compound & symmetry & system & method & remark & cell volume per atom [Å^3/atom] & experiment \\
\hline
Ti3GaC & Pm-3m & - & MS-B86bl & - & 14.4 & - \\
Bi4Sb2Se3 & P-3m1 & - & rev-vdW-DF2 & - & 30.2 & - \\
Ca4As2HBr & R3m & 20% unlike-species pairs, R3m ordering & DFT (r2SCAN) & - & 26.0 & - \\
InAl2P2As & Imm2 & - & hybrid DFT (HSE06) & - & 22.9 & - \\
ordered Ga0.75Al0.25P0.5As0.5 & Fmm2 & +0.5% equibiaxial strain in (100) & DFT (r2SCAN) & - & 21.7 & - \\
BaLi2Al & Cmcm & - & DFT (PBEsol) & - & 27.8 & - \\
Hf2VS6 & R-3 & +3% equibiaxial strain in (0001) & rev-vdW-DF2 & - & 21.1 & - \\
SnO & I4/m & -1.2% equibiaxial strain in (100) & rev-vdW-DF2 & - & 21.4 & unstrained SnO (P4/nmm): volume = 18.13 Å³/atom (296 K, diffraction) \\
ordered In0.8Al0.2Sb0.4As0.6 & R3m & - & DFT (PBEsol) & - & 29.7 & - \\
Ba3Mg2Cu2As4 & P-3m1 & - & DFT (PBEsol) & - & 25.1 & - \\
ordered Nb0.75Ta0.25Mo & P4/mmm & - & DFT (r2SCAN) & - & 16.7 & - \\
PbBiAsS5 & P-1 & - & DFT (PBEsol) & - & 24.1 & - \\
inverse Heusler Mn2CoGe & - & uniaxial strain ε = +1.2% along [110] & DFT (PBEsol) & doubtful & 11.3 & - \\
Hf3Zr3N2 & R32 & - & DFT (r2SCAN) & - & 17.7 & - \\
ordered SrCd0.5Zn0.5OS & P3m1 & - & DFT (PBEsol) & - & 19.9 & - \\
Ni5Pd & P4/mmm & - & EAM (force field) & - & 11.6 & - \\